formula & space group & system & method & remark & volume [Å³/atom] & lab value \\
\hline
Mn-Rh-Co-Al compound MnRhCoAl & P4$_{2}$/mmc, tetragonal & - & r2SCAN meta-GGA & - & 13 & - \\
antiperovskite Li$_{3}$SeH & - & ε$_{biax}$ = +0.5% in the (111) plane & PET-OMat-S+D3(BJ) (machine-learned potential) & - & 11 & - \\
Ba$_{2}$Mn$_{2}$Rh$_{2}$As$_{3}$P & C2, monoclinic & - & PET-MAD-S 1.6 (machine-learned potential) & - & 21 & - \\
Cs$_{4}$Au$_{2}$PSb & Amm2, orthorhombic & - & r2SCAN meta-GGA & - & 39 & - \\
FeCo3Ni4 & Immm & - & EAM (force field) & - & 11 & - \\
wurtzite gallium monophosphide & P6$_{3}$mc, hexagonal & external pressure of 2 GPa & PET-OMAD-S+D3(BJ) (machine-learned potential) & - & 19 & GaP (F-43m) at ambient pressure: volume 20.24 Å³/atom (diffraction) \\
SnGe$_{2}$SSe$_{5}$ & Cm, monoclinic & - & HSE06+D3 & - & 24 & - \\
AgAuB2O4 & C2 & - & rev-vdW-DF2 & - & 13 & - \\
Al$_{2}$In$_{4}$SbPAs$_{4}$ & Cm, monoclinic & - & HSE06 hybrid DFT & - & 27 & - \\
Ag$_{2}$C$_{2}$N$_{2}$TeSe & P3m1, trigonal & - & DFT (PBEsol) & - & 26 & - \\
zircon-type scandium orthovanadate & - & ε$_{biax}$ = +3% in the (001) plane & HSE06 hybrid DFT & - & 12 & unstrained ScVO4 (I41/amd): volume 11.79 Å³/atom (296 K, diffraction) \\
B2 titanium monoaluminide & Pm$\bar{3}$m, cubic & - & r2SCAN meta-GGA & - & 16 & - \\
CuBi$_{2}$PtO$_{6}$ (copper bismuth platinum oxide) & R3, rhombohedral & - & DFT (PBEsol) & - & 12 & - \\
Ba$_{4}$Zr$_{3}$S$_{10}$ (barium zirconium sulfide) & I4/mmm, tetragonal & under uniaxial strain of -3% in the [110] direction & r2SCAN meta-GGA & - & 26 & - \\
Ba4Cu2Au & P-1 & P-1 order & r2SCAN meta-GGA & - & 39 & - \\
ScInN$_{2}$ (scandium indium nitride) & P3m1, trigonal & under uniaxial strain of -1.2% in the [0001] direction & SevenNet-l3i5 (machine-learned potential) & - & 15 & - \\
Mg$_{6}$GeO$_{8}$ & Fm$\bar{3}$m, cubic & ε$_{biax}$ = -1.6% in the (001) plane & DFT (PBEsol) & - & 10 & - \\
CaRuPb2O6 & R-3 & +3% uniaxial strain along [1-100] & r2SCAN meta-GGA & - & 14 & - \\
Ti$_{3}$Ir$_{2}$NiIn$_{2}$Si & Amm2, orthorhombic & ordering with Pm symmetry, 55% of pairs unlike & SevenNet-0 (machine-learned potential) & - & 16 & - \\
ZrNbGaC (zirconium niobium gallium carbide) & P$\bar{6}$m2, hexagonal & ordering with P$\bar{6}$m2 symmetry, 0% of pairs unlike & PET-OMat-S (machine-learned potential) & - & 16 & - \\
wolfram & Im$\bar{3}$m, cubic & - & DFT-LDA & - & 15 & volume 15.85 Å³/atom (298 K, diffraction) \\
PtNi5Al6 & Cmmm & - & EAM (force field) & - & 13 & - \\
Co-Pt compound CoPt$_{7}$ & Fm$\bar{3}$m, cubic & ε$_{biax}$ = -1% in the (001) plane & HISS & doubtful & 15 & - \\
Cu7AuIn & Imm2 & - & MACE-MPA-0 (machine-learned potential) & - & 14 & - \\
Al$_{4}$AsSb$_{3}$ & I$\bar{4}$2m, tetragonal & - & CAM-B3LYP & - & 28 & - \\
Cr-Cu-Rh-Pd compound CrCu$_{4}$Rh$_{2}$Pd & P$\bar{4}$m2, tetragonal & - & DFT (PBEsol) & - & 12 & - \\
Mg$_{3}$Pb$_{4}$S$_{7}$ (magnesium lead sulfide) & R$\bar{3}$m, rhombohedral & - & DFT (PBEsol) & - & 22 & - \\
NaCaIrH$_{6}$ (sodium calcium iridium hydride) & P4$_{2}$/mmc, tetragonal & - & r2SCAN meta-GGA & - & 10 & - \\
wurtzite AlP & P63mc & -1.5% biaxial strain in the (0001) plane & DFT-LDA & - & 20 & - \\
TiVO$_{3}$ (titanium vanadium oxide) & Pm$\bar{3}$m, cubic & - & DFT (PBEsol) & not the ground state & 10 & - \\
Fe-Ni compound Fe$_{2}$Ni & P$\bar{3}$m1, trigonal & - & HSE06 hybrid DFT & - & 12 & - \\
Zn2SSe & Cm & +0.5% uniaxial strain along [100] & DFT (PBEsol) & - & 21 & - \\